Be4Ge5Sb6Te in F-43m; HSEsol; cell volume per atom: 23.9 Å3/atom
triclinic Ga2O2(SeO3) in P-1; r2SCAN+rVV10; cell volume per atom: 12.0 Å3/atom
tetragonal Cu3AsO4 in I-42m; DFT (r2SCAN); cell volume per atom: 12.0 Å3/atom
monoclinic YCoTiI7 in C2/m; r2SCAN+U+rVV10; cell volume per atom: 36.5 Å3/atom
Rb2PdCr2Te4 in Fmmm; r2SCAN+rVV10; cell volume per atom: 31.6 Å3/atom
monoclinic PdGa2Te4 in C2/m, NSP calculation; r2SCAN+rVV10; cell volume per atom: 28.7 Å3/atom
Sr3Y2Sb4 in Pnma; DFT (r2SCAN); cell volume per atom: 36.2 Å3/atom
orthorhombic Ti2TaVN6 in Ibca, NSP calculation; DFT (r2SCAN); cell volume per atom: 10.6 Å3/atom
trigonal Ti2Ga2N in P-3m1; DFT (r2SCAN); cell volume per atom: 14.0 Å3/atom
monoclinic HfAsN3 in C2/m; DFT (r2SCAN); cell volume per atom: 12.1 Å3/atom
cubic Zr3MnRuAlO in F-43m; DFT (r2SCAN); cell volume per atom: 15.8 Å3/atom
monoclinic CuWO4 in P2/c; r2SCAN+U; cell volume per atom: 11.0 Å3/atom; vs lab value: CuWO4 (P-1): volume = 11.02 Å³/atom (diffraction)